SnGaYAg in Pmmm
functional: MACE-MPA-0 (machine-learned potential)
remark: without LO-TO splitting
top zone-centre optical mode: 167 cm-1

wurtzite InP in P63mc, -0.8% uniaxial strain along [11-20]
functional: MACE-MPA-0 (machine-learned potential)
remark: without LO-TO splitting
top zone-centre optical mode: 319 cm-1
expt.: InP (F-43m): highest zone-centre phonon = 304 cm⁻¹ (at room temperature, by Raman scattering, on a single crystal)